With MACE-MPA-0+D3(BJ) (machine-learned potential), we obtain for LiTaO3 [Pm-3m] a mean atomic volume of 12.3 Å³ per atom. When LiTaO3 (R3c) is measured, the volume is 10.56 Å³/atom (diffraction).

With optB88-vdW, we obtain for Sc3W3Bi2 [Amm2] (at 2 GPa) a mean atomic volume of 20.9 Å³ per atom.

Calculations on a sheet of BiSbSeTe2 with WC yield an IP of 4.45 eV.

Calculations on SnNiSrH [No. 129] (+2.4% equibiaxial strain in (100)) with PET-OMat-S (machine-learned potential) yield an energy relative to the unstrained structure of 4.663 meV atom⁻¹ and a mean in-plane stress σ_∥ (positive = tensile) of 1.632 GPa.

With vdW-DF-cx, we obtain for InGaAl2S6 [Cm] (remark: doubtful) an electron effective mass m* of 0.58 m0.

With MACE-MPA-0 (machine-learned potential), we obtain for NiAs2 [No. 205] (lattice fixed to that of PtAs2) a softest optical mode frequency at q = 0 (negative if unstable) of 79.48 cm-1.

Calculations on La2ScTiO6 [P4/mmm] with PBE yield a ΔE_f of -3.26 eV per atom.

With PBE, we obtain for ordered In0.5Ga0.5Se0.25Te0.75 [No. 42] (remark: without LO-TO splitting) an ω_max(Γ) of 198 cm-1.

With PBE+D3, we obtain for anti-K2NiF4-type Ca4Sb2O (+1.6% equibiaxial strain in (001)) a m_h* (harmonic average over directions) of 0.307 m0.

With SevenNet-0 (machine-learned potential), we obtain for PbHf2SiO8 [P3m1] a mean atomic volume of 28.0 Å³ per atom.

With PBE0@PBE, we obtain for SnNb2O6 [No. 164] a theoretical minimum direct band gap of 3.246 eV.

With r²SCAN, we obtain for Pd2Pt [No. 139] a mean atomic volume of 15.0 Å³ per atom.